Computed values

GaSF [R3m], at 6 GPa
functional: HSE06+D3
lowest ω_opt(Γ) (< 0 if imaginary): 119.1 cm-1

HfZr₂Se₃Te₃ [P31m]
functional: PET-OMAD-S (machine-learned potential)
remark: doubtful: it includes the strain energy of another functional's geometry
E_form: -1.10 eV per atom

LiZrPtGa [F4̄3m], +4.5% biaxial strain in the (001) plane
functional: PET-MAD-S 1.6 (machine-learned potential)
atomic volume: 16.3 Å³ per atom

BaSrCdAs₂ [Cmc2₁], on the lattice of BaSrMgAs2
functional: hybrid DFT (HSE06)
calculated energy gap: 1.24 eV

Ca2TiPbO6 [Fm-3m]
functional: DFT (r2SCAN)
atomic volume: 13.0 Å³ per atom

In₆AlP₆Sb [R3m]
functional: DFT (r2SCAN)
lowest ω_opt(Γ) (< 0 if imaginary): 26.40 cm-1

LiYS₂ [I4₁/amd]
functional: PBEsol on HSE06 bands with spin–orbit coupling
300 K electron mobility averaged over x, y and z: 50.70 cm² V⁻¹ s⁻¹
basal-plane component of the electron mobility tensor at 300 K: 63.88 cm² V⁻¹ s⁻¹
electron mobility μ_e in the c direction at 300 K: 24.36 cm² V⁻¹ s⁻¹

MgBeSbH [P3m1]
functional: TASK
average DOS within approximately ±0.2 eV of the Fermi level: 0.055 states/eV per atom

Ga₃N₂P [P31m]
functional: LAK
calculated energy gap: 0.78 eV

In₄AuCu [I422]
functional: AM05
average DOS within approximately ±0.2 eV of the Fermi level: 0.379 states/eV per atom

FeCr₂S₄ [C2/m]
functional: DFT (r2SCAN)
minimum distance from Fe to its nearest neighbors: 2.255 Å
maximum distance from Fe to its first-shell neighbors: 2.281 Å

Si₄Ge₃Sn [Cm], -3% biaxial strain in the (001) plane
functional: DFT (r2SCAN)
lowest ω_opt(Γ) (< 0 if imaginary): 14.57 cm-1

TaF₄ [Fmmm]
functional: rVV10
remark: doubtful: it relaxed to a cell whose proportions differ from the given one's by over 8%
atomic volume: 13.3 Å³ per atom

Hf₂Pd₃Ag [P4mm]
functional: r2SCAN+SOC
atomic volume: 17.2 Å³ per atom

ScPdGa [P6̄m2]
functional: DFT (LDA)
atomic volume: 16.4 Å³ per atom

NaScBi₂O₆ [R3], -3% biaxial strain in the (0001) plane
functional: DFT-PBEsol
remark: without LO-TO splitting
top zone-centre optical mode: 573 cm-1

H2Ba2SOI2 [Cm]
functional: rVV10
Voigt–Reuss–Hill shear modulus: 9.02 GPa
isotropic Young's modulus in the Voigt–Reuss–Hill (VRH) scheme: 24.36 GPa
ν (Hill average): 0.350
longitudinal sound velocity v_l (polycrystalline): 2.954 km/s
polycrystalline transverse sound velocity: 1.417 km/s

Sc2AlF9 [P-3m1]
functional: DFT-PBEsol
polycrystalline transverse sound velocity: 4.284 km/s
θ_D^el: 582.0 K

LaNaOSe [P4/nmm]
functional: DFT-PBEsol
average electron effective mass: 0.30 mₑ

PdAuSb2 [P-3m1]
functional: hybrid DFT (HSE06)
E_form: -0.31 eV per atom

AuTaO₃ [R3̄c], on the lattice of AgTaO3
functional: DFT (r2SCAN)
remark: without LO-TO splitting
top zone-centre optical mode: 893 cm-1

MgZnO₂ [C222]
functional: HSE06+BSE
refractive index at 589 nm including excitonic effects: 1.935

Ta₆O [C2/m]
functional: optB88-vdW
average DOS within approximately ±0.2 eV of the Fermi level: 0.543 states/eV per atom

Pb₂BiInS₅ [Cmc2₁]
functional: DFT (r2SCAN)
remark: without LO-TO splitting
top zone-centre optical mode: 347 cm-1

KZn₂BO₃Cl₂ [R32]
functional: DFT (r2SCAN)
lowest ω_opt(Γ) (< 0 if imaginary): 42.81 cm-1

rutile SnO2 [P42/mnm], +1.2% uniaxial strain along [100]
functional: DFT-PBEsol
atomic volume: 12.2 Å³ per atom
measured: unstrained SnO2 (P42/mnm): volume 11.92 Å³/atom (diffraction)

Hg₃ZnSTe₃ [R3m], +2.4% biaxial strain in the (11-20) plane, other dimensions held
functional: DFT (r2SCAN)
remark: without LO-TO splitting
top zone-centre optical mode: 250 cm-1

V2Ru3Zn [P4/mmm], -2.4% uniaxial strain along [001], other dimensions held
functional: BEEF-vdW
average DOS within approximately ±0.2 eV of the Fermi level: 0.733 states/eV per atom

Ga₇P₂As₂Sb₃ [R3m]
functional: DFT (r2SCAN)
atomic volume: 24.6 Å³ per atom

AgC₂N₃ [Pnma]
functional: hybrid DFT (HSE06)
calculated energy gap: 4.89 eV

C11b Cr2Al [I4/mmm], +2% uniaxial strain along [100], other dimensions held
functional: DFT-PBEsol
average DOS within approximately ±0.2 eV of the Fermi level: 0.866 states/eV per atom
mean magnitude of the group velocity on the Fermi surface: 2.676 10⁵ m/s
E_strained − E_unstrained: 5.345 meV per atom
stress along the uniaxial loading direction (positive for tension): 6.820 GPa

InGe₂ [C2/m]
functional: vdW-DF-cx
calculated energy gap: 0.00 eV